Calculated properties

MS2 predicts that ceria (CeO2) in Fm-3m (+1.5% biaxial strain in the (001) plane) has a computed bandgap energy of 2.01 eV. In the lab, unstrained CeO2 (cubic, Fm-3m) shows a band gap of 3.2 eV.
PBE0 predicts that ordered HgS0.5Te0.5 in P3m1 (on the lattice of Cd2STe) has a computed bandgap energy of 0.00 eV.
PBEsol predicts that Mo3Ag in Cmmm has a computed bandgap energy of 0.00 eV.
TPSS predicts that Al3NP2 in P3m1 (+1.6% biaxial strain in the (11-20) plane) (remark: doubtful: the gap is so narrow that the bands may be crossed or inverted) has a computed bandgap energy of 0.10 eV.
PBEsol gives hexagonal GaN (+1.6% biaxial strain in the (11-20) plane, other dimensions held) a computed bandgap energy of 1.61 eV. When unstrained GaN (2H, P63mc) is measured, the band gap is 3.4 eV.
WC gives ordered Cd0.25Zn0.75Se in Cm a computed bandgap energy of 1.06 eV. As measured, Cd0.25Zn0.75Se (alloy, F-43m) has a band gap of 2.46 eV (film, 15 K, photoluminescence).
r2SCAN predicts that sphalerite ZnTe has a computed bandgap energy of 1.91 eV. Experiment gives it a band gap of 2.2 eV (cubic, 298 K).
vdW-DF-cx predicts that C49 TiSi2 has a computed bandgap energy of 0.00 eV. In the lab, it shows a band gap of 0 eV (C49, metallic, no gap).
LDA gives Ba3SrTe4 in Pm-3m a computed bandgap energy of 1.33 eV.
GW (G₀W₀@PBE) predicts that γ-AgI has a computed bandgap energy of 2.41 eV. In the lab, it shows a band gap of 2.8 eV (zincblende).
LDA gives Ti2CSn MAX phase in P6_3/mmc (-2% uniaxial strain along [0001]) a computed bandgap energy of 0.00 eV.
HSEsol predicts that B20 CoSi in P2_13 (at 3 GPa) has a computed bandgap energy of 0.00 eV.